With GW (G0W0@PBEsol), we obtain for w-boron nitride a theoretical minimum direct band gap of 10.16 eV. As measured, BN (hexagonal (layered), P63/mmc) has a smallest direct gap of 6.42 eV (film, 300 K, photocurrent excitation spectroscopy).

Calculations on titanium monosilicide (Cmmm) (under uniaxial strain of -2.4% in the [001] direction) with LDA (remark: doubtful) yield a strain energy of 4.818 meV per atom.

Calculations on Ag7InO4 (C2/m) with SevenNet-l3i5 (machine-learned potential) (remark: doubtful: it relaxed to a cell whose proportions differ from the given one's by over 8%) yield an isotropic shear modulus μ (Hill approximation) of 4.59 GPa, a polycrystalline Young's modulus (Hill) of 13.18 GPa, a Hill-averaged Poisson ratio of 0.435, an aggregate compressional wave velocity V_P of 2.417 km/s, a v_t (polycrystal) of 0.820 km/s and a Debye temperature from elastic wave velocities of 104.2 K.

Calculations on In2Ga3AlP6 (Cm) with PET-OMat-S (machine-learned potential) (remark: without LO-TO splitting) yield an ω_max(Γ) of 413 1/cm.

With MACE-MPA-0 (machine-learned potential), we obtain for C15 Mo2Zr (Fd-3m) a formation enthalpy of -0.14 eV/atom. In the lab, Mo2Zr (Fd-3m) shows a formation enthalpy of -17.4 kJ/mol (powder, high-temperature direct synthesis calorimetry).

With PBEsol, we obtain for In2Ag8AuSb (Amm2) ((001) plane strained biaxially by -0.8%) a theoretical bandgap energy of 0.00 eV.

With revPBE+D3, we obtain for a 2D sheet of Bi2CdSe4 an ionization potential of 5.79 eV.

With PBE, we obtain for VHfO4 (P2_1) (ferromagnetic configuration) a net magnetization of 0.17 μ_B/atom.